Computed values

With PBEsol+D3(BJ), we obtain for tetragonal Rb2SnCl4I2 [I4/mmm] a volume per atom of 30.9 Å³/atom.

Calculations on fcc Ar [Fm-3m] with HSE06+D3 yield a volume per atom of 44.1 Å³/atom.

With r2SCAN+D3(BJ), we obtain for hexagonal TaW3Se8 [P-6m2] (uniaxially strained by -1% along [11-20]) a volume per atom of 20.8 Å³/atom.

With DFT-PBEsol, we obtain for monoclinic TiWNiAl5 [P2] a volume per atom of 14.5 Å³/atom.

With DFT-HSE06, we obtain for orthorhombic VAu2 [Immm] (remark: not the ground state; doubtful: it relaxed to a cell whose proportions differ from the given one's by over 8%) a volume per atom of 17.2 Å³/atom. Experimentally, VAu2 (Cmcm) has a volume of 15.93 Å³/atom (diffraction).

With PET-MAD-S 1.6 (machine-learned potential), we obtain for orthorhombic SnGe6Se3S2Te2 [Imm2] a volume per atom of 24.8 Å³/atom.

Calculations on MgPd2Zn [Fm-3m] with rMS-RPBEl yield a volume per atom of 14.8 Å³/atom.

With DFT-r2SCAN, we obtain for monoclinic Li2HgSiSSe3 [Cm] a volume per atom of 23.1 Å³/atom.

With r2SCAN+D3(BJ), we obtain for orthorhombic CH4Sb2Te [P2_12_12] (at a pressure of 0.5 GPa) a volume per atom of 24.0 Å³/atom.

With MACE-MPA-0 (machine-learned potential), we obtain for Bi2O3 [P31c] (-2.4% biaxial strain in the (0001) plane) a volume per atom of 16.3 Å³/atom. As measured, unstrained Bi2O3 (P-421c) has a volume of 16.91 Å³/atom (diffraction).

With HISS, we obtain for rhombohedral Pb2SiC [R3m] (at a pressure of 0.5 GPa) a volume per atom of 21.1 Å³/atom.

With DFT-PBEsol, we obtain for monoclinic CoFe3N4 [Pc] a volume per atom of 9.1 Å³/atom.